Simulation summary

At the a hydrogen-like model (on r2SCAN's band mass) level, Na at an interstitial site in orthorhombic CaGeO3 perovskite (remark: a hydrogen-like estimate) shows a depth of the donor charge transition level from the CBM of 0.02 eV and a deepest defect transition level, from the nearer of the VBM and CBM of 0.02 eV. At the DFT (r2SCAN) level, a (110) slab of Ga2Ag9Sr (I41/amd) shows a surface energy of 0.83 J/m^2. At the hybrid DFT (HSE06) level, RhNaSe2 (R-3m) shows a calculated smallest direct gap of 1.82 eV and a calculated fundamental gap including spin–orbit effects of 1.48 eV. According to r2SCAN, against HSE06's band edges, the O vacancy in Ga3O3N (R-3m) has an O vacancy donor level below the CBM of 1.37 eV and a deepest defect transition level, from the nearer of the VBM and CBM of 1.37 eV. At the r2SCAN+rVV10 level, Cu2Hf3Ge3 (Cmcm) shows a bulk modulus K of 154 GPa. At the r2SCAN+rVV10 level, the neutral S vacancy in InBiS3 (P21/m) (S-rich) shows an energy of formation of 1.49 eV. According to a search for surface states (r2SCAN), Cd2GaPN4 (I-4) (remark: may differ on a face or cut of like energy) has a calculated extension of empty surface states into the gap from the conduction band edge of 0.03 eV, a calculated extent of occupied surface states into the band gap of 0.45 eV and a calculated energy range of the band gap covered by surface states of 0.48 eV. At the r2SCAN+D4 level, HoTe3 (Cmcm) shows an elastic shear modulus of 24 GPa and a Young's modulus of 61 GPa. At the hybrid DFT (HSE06) level, CdZr(AsO4)2 (C2/m) shows a calculated bandgap energy of 4.78 eV. According to the study of doping limits (r2SCAN, against HSE06's band edges), Ruddlesden-Popper Ti2Ca3O7 has an n-type doping limit below the conduction band minimum of -0.85 eV and a p-type Fermi level limit above Ev of 1.49 eV. At the DFT (r2SCAN) level, the (001) surface of La2WN3 (C2/m) shows a workfunction of 2.11 eV. According to DFT (r2SCAN), Sn4AuK3 (Pmmn) has an average volume per atom of 37.1 Å³ per atom. At the r2SCAN+rVV10 level, SnSiO3 (R-3) shows a magnetic moment per atom of 0.00 Bohr magnetons per atom. According to DFT (r2SCAN), half-Heusler SnCuMg has a magnetic moment per atom of 0.00 Bohr magnetons per atom. At the r2SCAN+U level, TiFeSr3O7 (I4mm) shows an average volume per atom of 12.7 Å³ per atom. According to DFT (r2SCAN), Zr2MoIn (Fm-3m) has a magnetic moment per atom of 0.00 Bohr magnetons per atom. According to r2SCAN+rVV10, a (11-2) slab of Bi2Sr (P21/m) has a surface energy of 0.59 J/m^2. According to r2SCAN+rVV10, Re3Ni (P63/mmc) has a calculated bandgap energy of 0.00 eV. According to r2SCAN+rVV10, claudetite (As2O3) (P21/c) has an εs of 7.3. Experimentally, As2O3 (senarmontite type, Fd-3m) has a static permittivity of 3.3. According to r2SCAN+rVV10, Nb2ZrTe6 (C2/m) has a density ρ of 6.85 g cm⁻³, a decomposition energy (negative if stable) of 58 meV per atom, a cohesive energy of 4.50 eV per atom and a density of states at the Fermi level of 0.27 per eV per atom. At the DFT (r2SCAN) level, the (10-11) surface of Ca3Cu2Al7 (R-3m) (remark: on (10−11), next to Al and Ca) shows an energy of dissociatively adsorbed H2 with adjacent fragments, using the r²SCAN functional of -0.70 eV. At the DFT (r2SCAN) level, Be2Y2SiO7 (P-421m) shows a magnetic moment per atom of 0.00 Bohr magnetons per atom. At the DFT (r2SCAN) level, a (30-31) slab of WC-type MoN (P-6m2) shows a surface energy of 1.84 J/m^2. According to DFT (r2SCAN), NiSi2 (Fm-3m) has an average volume per atom of 13.0 Å³ per atom. Experimentally, it has a volume of 13.17 Å³/atom (diffraction). At the r2SCANh level, Na4SiO4 (P-1) shows a magnetic moment per atom of 0.00 Bohr magnetons per atom. At the DFT (r2SCAN) level, MnV2O4 (I41/amd) shows an E_form of -2.48 eV per atom. According to DFT (r2SCAN), a (001) slab of CuHf2N (Cmcm) has a surface energy of 1.88 J/m^2. At the r2SCAN+rVV10 level, a (0001) slab of ErTlTe2 (R-3m) (remark: 4f levels left out) shows an ionization potential (IP) of 3.81 eV. At the DFT (r2SCAN) level, the neutral Zn vacancy in Ga2ZnGeN4 (I-42m) (Zn-rich) shows an energy of formation of 5.36 eV. At the hybrid DFT (HSE06) level, Pb5MgTi2Nb2O15 (Cm) shows a calculated smallest direct gap of 3.77 eV and a calculated fundamental gap including spin–orbit effects of 3.31 eV. According to a hydrogen-like model (on r2SCAN's band mass), interstitial Li in YAl2N3 (Cmc21) (remark: a hydrogen-like estimate) has a depth of the donor charge transition level from the CBM of 0.05 eV and a deepest defect transition level, from the nearer of the VBM and CBM of 0.05 eV. At the DFT (r2SCAN) level, Rb3Au3As2 (R-3m) shows a magnetic moment per atom of 0.00 Bohr magnetons per atom.